Crystal	Space group	System	Theory	Volume per atom [A^3/atom]	measured
chalcopyrite CuAlSe$_2$	I$\bar{4}$2d	-	DFT (r2SCAN)	21.6	volume = 21.54 Å³/atom (diffraction)
SrAl$_2$HfO$_6$	Imm2	under biaxial strain of +1.6% in the (001) plane	MACE-MPA-0 (machine-learned potential)	10.9	-